Q: What does HSE06+D3(BJ) give for monoclinic C<sub>8</sub>H<sub>10</sub>P<sub>2</sub> in P2<sub>1</sub>/c?
A: The volume is 10.9 Å³ per atom.

Q: What does HSE06 give for orthorhombic lithium tantalate in Pnma?
A: The volume is 10.4 Å³ per atom.
Experimentally, LiTaO3 (R3c) has a volume of 10.57 Å³/atom (293 K, diffraction).